Simulation summary

formula; symmetry; functional; remark; result; experiment
Zr3Hf; Pm-3m; PBEsol; without LO-TO splitting; maximum zone-center phonon frequency (no LO-TO splitting) 180 1/cm; -
PbCl2 (lead chloride); Fm-3m, cubic; PET-OMAD-S (machine-learned potential); -; compression modulus 43 GPa; PbCl2 (Pnma): bulk modulus 34 GPa
LiPt3; Pm-3m, cubic; SCAN; -; atomic volume 14 Å³ per atom; -
hcp Ru; P63/mmc; LDA; -; "density of states within about 0.2 eV of the Fermi energy 0.741 states/eV per atom; average electron speed at the Fermi level 7.196 10⁵ m/s; isotropic shear modulus μ (Hill approximation) 220.4 GPa; modulus of elasticity (Hill average) 552.3 GPa; stiffness matrix element C11 658.0 GPa; stiffness matrix element C12 227.0 GPa"; shear modulus 173 GPa (hcp, 298 K, annealed), Young's modulus 410 GPa (polycrystal, as cast), C11 576.3 GPa, C12 187.8 GPa (hcp, single crystal, 298 K)
hcp magnesium; P63/mmc, hexagonal; PBEsol; -; compression modulus 38 GPa; bulk modulus 36 GPa (hcp)
A15 Nb3Ga; Pm-3n; SCAN; -; density of states within about 0.2 eV of the Fermi energy 1.383 states/eV per atom; -
Heusler ScCu2Ga; -; PBEsol; without LO-TO splitting; maximum zone-center phonon frequency (no LO-TO splitting) 263 1/cm; -
Ga3BP4; P-43m, cubic; PET-OMAD-S (machine-learned potential); -; formation energy -0.3 eV atom⁻¹; -